DFT results

formula & symmetry & system & measured & theory & remark & result \\
\hline
CuKrI & P4/nmm & - & - & r²SCAN+rVV10 & - & average volume per atom 32 Å^3/atom \\
Li–O in 20 nm of Ga20In16N36 & - & - & - & HSE06 configuration-coordinate curves, with band edges from PBE+U shifted to HSE06 & - & electron capture barrier height 0.0924 eV \\
orthorhombic TbCoGe3 (131) surface & Cmmm & - & - & PET-MAD & - & E_ads(CH4, molecular) (MLIP energies and geometries) -0.39 eV; dissociative adsorption energy of CH4 with fragments on neighboring sites, relaxed and evaluated with a machine-learned potential -0.58 eV \\
hexagonal SrPt (10-11) surface & P6_3/mmc & - & - & r²SCAN & - & surface energy 0.9 J m-2 \\
La2ZrS5 & Pnma & - & - & r²SCAN & - & formation enthalpy -2.3 eV/atom \\
orthorhombic ZnSnS3 (010) surface & Cmc2_1 & - & - & r²SCAN+rVV10 & - & ionization potential (IP) 6.7 eV \\
cubic NaBaH3 & Pm-3m & - & - & r²SCAN & - & total magnetic moment per atom 0.0 μ_B/atom \\
trigonal Li2PtF6 & P-31m & - & - & r²SCAN & - & formation enthalpy -2.3 eV/atom \\
HfO2: monoclinic HfO2 with 1 F and 2 H added, in charge state +1, structure d8cf3d & - & - & - & PBEsol & - & E − E_start -0.37 eV \\
SnS, doped with 10^18.75 cm⁻³ Tl, grown at 300 °C with anion share 1 & - & - & - & r²SCAN & an upper limit & base-10 logarithm of the compensating charge per cubic centimeter 12 \\
rhombohedral LiOH & R3m & - & LiOH (P4/nmm): volume = 9.08 Å³/atom (diffraction) & r²SCAN & - & average volume per atom 8 Å^3/atom \\
CsLaZnTe3 & Cmcm & interstitial H & - & r²SCAN+rVV10, against HSE06's band edges & - & donor ionization energy ΔE_D from the conduction band edge 1.34 eV; acceptor energy level E_A measured from the top of the valence band 0.93 eV; energy separation between the deepest defect level and the nearest band edge 0.93 eV \\